HfZrSn2S8 in C2/m
functional: PBEsol
average volume per atom: 23 A^3/atom

ordered Sn0.125Ge0.75Si0.125 in I-4, no. 82, +3% equibiaxial strain in (001)
functional: GFN1-xTB (tight binding)
remark: without LO-TO splitting
highest optical phonon frequency at Γ: 287 cm⁻¹

Y2S in P63mc
functional: PBEsol
density of electronic states g(E) within roughly 0.2 eV on either side of the Fermi level: 0.796 states/eV per atom
directionally averaged bare plasma frequency: 2.112 eV
intraband plasma frequency ωp (E ∥ ab): 2.060 eV
ħω_p,c: 2.211 eV
product of resistivity and electron mean free path, averaged over directions: 29.45 10⁻¹⁶ Ω m²
in-plane ρλ product: 31.77 10⁻¹⁶ Ω m²

Y3Zn intermetallic in P4/mmm, no. 123
functional: MACE-MPA-0 (machine-learned potential)
average volume per atom: 28 A^3/atom

tungsten hafnium niobium oxide (WHfNbO6) in P312, no. 149
functional: PET-OMat-S (machine-learned potential)
B0: 183 GPa

rock-salt zirconium(IV) carbide in Fm-3m, no. 225, uniaxially strained by -1% along [111]
functional: rSCAN
density of electronic states g(E) within roughly 0.2 eV on either side of the Fermi level: 0.134 states/eV per atom
energy relative to the unstrained structure: 1.624 meV atom⁻¹
uniaxial stress σ (positive in tension): -4.065 GPa

yttrium niobium sulfide (YNbS4) in C2/c, no. 15
functional: MACE-MPA-0 (machine-learned potential)
B0: 57 GPa

Ir4PdAuZn6 intermetallic in I4/mmm, no. 139, uniaxially strained by +1% along [001]
functional: r²SCAN
lattice parameter along the a axis: 4.292 angstrom
unit-cell parameter c: 18.13 angstrom
volumetric mass density: 14.56 g/cc
mean nearest-neighbor separation: 2.601 angstrom
shortest Au–neighbor distance in the first coordination shell: 2.681 angstrom
maximum first-shell Au–neighbour separation r_max: 3.035 angstrom

Ba2CaScSb2 in P-4m2
functional: HISS
density of electronic states g(E) within roughly 0.2 eV on either side of the Fermi level: 0.953 states/eV per atom
G_VRH: 14.69 GPa
aggregate Young's modulus Y (VRH): 36.60 GPa
elastic constant C11: 63.52 GPa
elastic constant C12: 23.24 GPa
elastic constant C13: 11.87 GPa

MoVS3Te in P3m1, no. 156
functional: r2SCAN+D3(BJ)
remark: without LO-TO splitting
highest optical phonon frequency at Γ: 456 cm⁻¹

La2ScSn2 in Immm
functional: r2SCAN+SOC
theoretical VBM–CBM gap: 0.0 eV

CaBeSe2 in I-42d
functional: AK13
electron band mass: 1.29 m_0

ordered Sr0.5Ca0.5Te in P4/mmm, no. 123
functional: PBEsol+D3
average volume per atom: 33 A^3/atom

TiSn2 intermetallic in I4/mcm, no. 140
functional: HSE06
heat of formation: -0.2 eV per atom

magnesium aluminum selenide (MgAl2Se4) in P-42m, no. 111
functional: r²SCAN
lattice parameter along the a axis: 5.460 angstrom
unit-cell parameter c: 5.924 angstrom
volumetric mass density: 3.707 g/cc
mean nearest-neighbor separation: 2.432 angstrom

RhNiSb in P4/nmm
functional: HSE06
heat of formation: -0.5 eV per atom

InBN2 in P-4m2, -1.5% uniaxial strain along [001]
functional: MS2
average volume per atom: 10 A^3/atom

niobium tungsten telluride (NbWTe4) in Cm, no. 8
functional: rev-vdW-DF2
density of electronic states g(E) within roughly 0.2 eV on either side of the Fermi level: 0.412 states/eV per atom

fcc Ir in Fm-3m, +1.6% uniaxial strain along [110], other dimensions held
functional: rMS-RPBEl
density of electronic states g(E) within roughly 0.2 eV on either side of the Fermi level: 0.894 states/eV per atom
Fermi-surface average of vF: 7.950 10⁵ m/s
directionally averaged bare plasma frequency: 10.60 eV
product of resistivity and electron mean free path, averaged over directions: 3.748 10⁻¹⁶ Ω m²
energy relative to the unstrained structure: 8.027 meV atom⁻¹
uniaxial stress σ (positive in tension): 11.24 GPa
experimental value: Ir (Fm-3m): product of resistivity and mean free path = 3.8 10⁻¹⁶ Ω m² (film, 295 K, by Fuchs' model, Fuchs-Sondheimer fit of resistivity against thickness)

titanium nitride (Ti4N3) in I4/mmm, no. 139
functional: HSE06
remark: doubtful: it includes the strain energy of another functional's geometry
heat of formation: -1.7 eV per atom

AuCuIn2Te4 in I-42m
functional: r2SCAN+D3(BJ)-ATM
heat of formation: -0.3 eV per atom

B2CS in I-42d, no. 122
functional: LDA
direction-averaged hole mass mh (harmonic mean): 0.336 m_0

Be2Zn3S3Se2 in R3m
functional: PBEsol
elastic constant C13: 43.84 GPa
elastic constant C33: 159.9 GPa
elastic constant C44: 34.47 GPa
ν_VRH: 0.285
longitudinal wave velocity of the polycrystalline aggregate: 5.535 km/s
S-wave velocity of the polycrystalline material: 3.036 km/s

Hf3SSe3Te2 in P3m1
functional: r²SCAN
density of electronic states g(E) within roughly 0.2 eV on either side of the Fermi level: 0.151 states/eV per atom